Simulation summary

intermetallic AuPtCd₂Pb₂ (space group No. 22)
functional: LDA
remark: doubtful
density of electronic states g(E) within roughly 0.2 eV on either side of the Fermi level: 0.500 states/eV per atom

δ-titanium hydride
functional: PBEsol
atomic volume: 7 Å³/atom
measured: volume = 7.25 Å³/atom (diffraction)

RuCoNiSi₆ (ruthenium cobalt nickel silicide) (space group No. 156), (0001) plane strained biaxially by -0.75%
functional: MACE-MPA-0 (machine-learned potential)
atomic volume: 14 Å³/atom

HfSiC₂ (space group No. 8)
functional: LAK
remark: doubtful: it includes the strain energy of another functional's geometry
formation energy from the elements: -0.2 eV atom⁻¹

Fe₂Si₅ (iron silicide) (space group No. 123), (001) plane strained biaxially by -1.5%
functional: PET-OMAD-S (machine-learned potential)
atomic volume: 13 Å³/atom

PbCuOF (space group No. 129), with the lattice vectors of BaCuOF
functional: PBE
mean nearest-neighbour (NN) spacing: 2.385 Å
⟨d⟩ from the Pb site to its 4 NNs: 2.576 Å

SnSi4C5 (space group R3m)
functional: PBE
formation energy from the elements: 0.1 eV atom⁻¹

Hg₂MgSe₂Te (space group No. 71)
functional: PET-MAD-S 1.6 (machine-learned potential)
remark: without LO-TO splitting
top zone-centre optical mode: 188 cm-1

cubic La2O3 (space group Ia-3)
functional: r2SCAN+rVV10
remark: doubtful: it includes the strain energy of another functional's geometry
formation energy from the elements: -3.8 eV atom⁻¹
measured: La2O3 (hexagonal, P-3m1): formation enthalpy = -428.7 kcal/mol (298.15 K)

intermetallic Fe₃PtNi₈ (space group No. 47)
functional: PET-OMat-S (machine-learned potential)
atomic volume: 11 Å³/atom

wurtzite indium arsenide
functional: GFN1-xTB (tight binding)
remark: without LO-TO splitting
top zone-centre optical mode: 232 cm-1
measured: InAs (P63mc): highest zone-centre phonon = 217.2 cm⁻¹ (nanostructure, 78 K, Raman scattering)

ordered Sn₀.₁₂₅Si₀.₈₇₅ (space group No. 6), (001) plane strained biaxially by +0.5%
functional: RPBE
remark: doubtful: the gap is so narrow that the bands may be crossed or inverted
computed smallest direct gap: 0.173 eV

Fe3Ni4 (space group C2/m), -3% biaxial strain in the (100) plane, other dimensions held
functional: PBE
density of electronic states g(E) within roughly 0.2 eV on either side of the Fermi level: 0.934 states/eV per atom
spin polarization ratio near the Fermi energy: -59.34 %
largest on-site spin moment: 2.570 μ_B
energy relative to the unstrained structure: 30.92 meV atom⁻¹
avg. in-plane stress (+ = tension): -15.90 GPa

ZrPtSi2 (space group Pmc21)
functional: PET-MAD-S 1.6 (machine-learned potential)
formation energy from the elements: -0.6 eV atom⁻¹

HfZrNbN₃ (hafnium zirconium niobium nitride) (space group No. 164), P3̄m1 ordering, 33% unlike pairs
functional: PBE
density ρ: 9.695 g/cm³
mean nearest-neighbour (NN) spacing: 2.248 Å
lattice parameter along the a axis: 3.199 Å
c: 15.64 Å

Re₃SnC (rhenium tin carbide) (space group No. 221)
functional: PET-OMat-S (machine-learned potential)
longitudinal acoustic velocity (polycrystalline average): 4.791 km/s
transverse sound velocity v_t of the polycrystalline aggregate: 2.051 km/s
Debye temperature from elastic constants: 283.7 K

LiAsO3 (space group R3m)
functional: rVV10
electron effective mass: 0.37 m₀

hexagonal cadmium sulfide
functional: r2SCAN
atomic volume: 25 Å³/atom
measured: volume = 25.12 Å³/atom (diffraction)

La2HfN2S2 (space group P-6m2)
functional: PBE
remark: doubtful: the gap is so narrow that the bands may be inverted
hole eff. mass (directional harmonic avg.): 0.186 m₀

buetschliite (K₂CaC₂O₆), (101̄0) plane strained biaxially by -3%
functional: PBE0@PBE
computed smallest direct gap: 7.426 eV

Rb₂K₄Co₂O₅ (rubidium potassium cobalt oxide) (space group No. 136)
functional: r2SCAN
total magnetic moment per atom: 0.0 Bohr magnetons per atom

iridium ditelluride (IrTe₂) (space group No. 58)
functional: WC
remark: doubtful: it includes the strain energy of another functional's geometry
formation energy from the elements: -0.2 eV atom⁻¹

bismuth-V
functional: LDA
atomic volume: 29 Å³/atom
measured: Bi (R-3m): volume = 35.39 Å³/atom (diffraction)

Ba₂NbSnO₆ (barium niobium tin oxide) (space group No. 123)
functional: MACE-MPA-0 (machine-learned potential)
G_H: 74.51 GPa
Hill-averaged Young's modulus: 181.9 GPa
VRH Poisson's ratio: 0.221
longitudinal acoustic velocity (polycrystalline average): 5.635 km/s
transverse sound velocity v_t of the polycrystalline aggregate: 3.374 km/s
Debye temperature from elastic constants: 453.0 K

MoSeTe (space group No. 160)
functional: LDA
atomic volume: 22 Å³/atom

Sn₅C₃ (tin carbide) (space group No. 8)
functional: optB88-vdW
formation energy from the elements: 1.0 eV atom⁻¹

In8Te2Se3S3 (space group Pm)
functional: PET-MAD-S 1.6+D3(BJ) (machine-learned potential)
G_H: 14.39 GPa
Hill-averaged Young's modulus: 36.71 GPa
VRH Poisson's ratio: 0.276

YSc₂N₃ (yttrium scandium nitride) (space group No. 139), (001) plane strained biaxially by +0.8%
functional: PBEsol
computed band gap: 0.0 eV

zirconium germanate (ZrGeO₄) (space group No. 14)
functional: PBE
remark: without LO-TO splitting
top zone-centre optical mode: 751 cm-1
measured: ZrGeO4 (I41/a): highest zone-centre phonon = 802 cm⁻¹ (powder, Raman spectroscopy)

WCrSb₂ (tungsten chromium antimonide) (space group No. 187)
functional: PBEsol
remark: not the ground state; doubtful: it includes the strain energy of another functional's geometry
formation energy from the elements: 0.5 eV atom⁻¹

antifluorite rubidium telluride
functional: PBEsol
density ρ: 3.300 g/cm³
mean nearest-neighbour (NN) spacing: 3.654 Å
lattice parameter along the a axis: 8.439 Å
⟨d⟩ from the Te site to its 8 NNs: 3.654 Å
measured: a = 8.49 Å (powder); Rb2Te (phase not stated): density = 3.62 g/cm³ (pycnometric)

K₅CuS₃ (potassium copper sulfide) (space group No. 189)
functional: r2SCAN
electron effective mass: 0.34 m₀